Computed values

1. O$_{2}$Ti(B) (#12): optB88-vdW hole mass (harmonic mean over directions) 3.661 m_e; vs measured: TiO2 (anatase, I41/amd): hole mass 0.8 m_e (298 K)
2. CsRbPdBr5Cl (Imm2): rev-vdW-DF2 volume 31.9 Å³/atom
3. wurtzite CdTe, +1.5% [1$\bar{1}$00] uniaxial strain: PBEsol lattice constant a 4.613 Å, lattice constant c 7.470 Å, density 5.856 g/cm³, mean distance to the nearest neighbour 2.804 Å, shortest distance from Te to its first shell of neighbours 2.804 Å, longest distance from Te to its first shell of neighbours 2.812 Å; vs measured: unstrained CdTe (wurtzite, P63mc): a = 4.58, c = 7.5 Å, density 5.9 g/cm³ (300 K)
4. SnGeSe2 (R-3m), +0.5% biaxial strain in the (0001) plane: PBEsol+SOC energy relative to the unstrained cell 0.341 meV/atom, mean in-plane stress, positive in tension 0.455 GPa
5. sillimanite (Al$_{2}$O$_{5}$Si), (100) biaxial strain, ε = -1.5%: rigid-ion Morse (force field) volume 9.9 Å³/atom; vs measured: unstrained Al2O5Si (Pnma): volume 10.37 Å³/atom (diffraction)
6. rock-salt OV (#225), cell parameters taken from VN: LDA net magnetic moment 0.00 μB/atom
7. Cu2O (Pn-3m), +2.4% biaxial strain in the (110) plane, other dimensions held: PBE lowest optical phonon at the zone centre (negative if imaginary) 70.77 cm⁻¹
8. BiSbS3 (R3m): PBE+D3(BJ) lowest optical phonon at the zone centre (negative if imaginary) 49.31 cm⁻¹
9. rhombohedral Cu$_{4}$MgO$_{5}$ (#166): MACE-MPA-0 (machine-learned potential) formation energy -0.98 eV/atom
10. AuAgMg2 (P4/mmm): MACE-MPA-0 (machine-learned potential) shear modulus (Hill average) 25.45 GPa, Young's modulus (Hill average) 67.62 GPa, Poisson's ratio (Hill average) 0.328, longitudinal speed of sound in a polycrystal 3.512 km/s, transverse speed of sound in a polycrystal 1.775 km/s, elastic Debye temperature 225.4 K
11. trigonal CdMg$_{3}$S$_{2}$Se$_{2}$ (#156), pressure: 8 GPa: PBE lattice constant a 4.007 Å, lattice constant c 13.02 Å, density 3.739 g/cm³, mean distance to the nearest neighbour 2.429 Å, mean distance from the Mg site to its 4 nearest neighbours 2.429 Å
12. HfZrO4 (Pc): PBE calculated smallest direct gap 3.941 eV